{"compound": "Ge2N2O", "space_group": "Cmc21", "system": "+2% uniaxial strain along [010]", "method": "r2SCAN", "total (electronic + ionic) dielectric constant": 7.1}
{"compound": "Ag1 Cu1 P1 S4", "space_group": "I-4", "system": "(001)-plane biaxial strain: -1.5%", "method": "HSE06", "electronic density of states near the Fermi level (within about 0.2 eV) [states/eV per atom]": 0.547, "total energy per atom referenced to zero strain [meV per atom]": 1.217, "mean biaxial stress (tension positive) [GPa]": -0.572}
{"compound": "Al1 As1 Ru1", "space_group": "P4/nmm", "method": "MACE-MPA-0 (machine-learned potential)", "ΔH_f [eV per atom]": -0.39}
{"compound": "Cu2 Ge1 Pd3", "space_group": "Cmmm", "system": "-3% uniaxial strain parallel to [010]", "method": "PET-MAD-S 1.6 (machine-learned potential)", "cell volume per atom [Å³/atom]": 13.6}
{"compound": "Cd1 Se2 Zn1", "space_group": "Cm", "system": "P = 1 GPa", "method": "DD-PBE0", "calculated E_g [eV]": 1.84, "experiment": "Cd1 Se2 Zn1 (alloy, F-43m) at ambient pressure: band gap 2.1 eV (experimental value quoted from Adachi's 2009 compilation)"}
{"compound": "Cu1 Mo1 Ru2", "space_group": "P4/mmm", "method": "PBEsol", "ΔH_f [eV per atom]": 0.16}
{"compound": "Ge2 La3 Si1 Zn3", "space_group": "R32", "method": "HSEsol", "cell volume per atom [Å³/atom]": 22.4}
{"compound": "Ti2VPd", "space_group": "P42/mmc", "method": "OFR2", "cell volume per atom [Å³/atom]": 14.9}
{"compound": "As1 P11 Sr4", "space_group": "P1", "method": "r²SCAN+D4+SOC", "ΔH_f [eV per atom]": -0.73}
{"compound": "Rb3ClBr2", "space_group": "P-3m1", "system": "on the lattice of Cs3ClBr2", "method": "DD-r²SCANH", "calculated smallest valence-to-conduction band gap at the same k-point [eV]": 7.456}
{"compound": "Sr2PbO4", "space_group": "P21/m", "method": "HSE06", "calculated smallest valence-to-conduction band gap at the same k-point [eV]": 3.199, "experiment": "Sr2PbO4 (orthorhombic Pbam): band gap 1.75 eV (powder, 300 K, UV-Vis diffuse reflectance)"}
{"compound": "In2 Pt3 Sr1", "space_group": "P6/mmm", "method": "PBEsol", "minimum optical phonon frequency ω_min at the Γ point (imaginary modes negative) [cm⁻¹]": -52.39}
{"compound": "O2 Rb1 Sc1", "space_group": "P63/mmc", "system": "P = 6 GPa", "method": "evGW0@PBEsol", "calculated E_g [eV]": 5.84}
{"compound": "SrGdO4", "space_group": "Cm", "method": "r2SCAN", "bulk modulus K [GPa]": 74}
{"compound": "N2 O3 Si3", "space_group": "Cmcm", "method": "HSE06", "remark": "doubtful: it relaxed to a cell whose proportions differ from the given one's by over 8%", "minimum optical phonon frequency ω_min at the Γ point (imaginary modes negative) [cm⁻¹]": 128.1}
{"compound": "Ba1 Mg1 Sr2", "space_group": "P4mm", "method": "PBEsol", "remark": "without LO-TO splitting", "maximum zone-center phonon frequency (no LO-TO splitting) [cm⁻¹]": 164}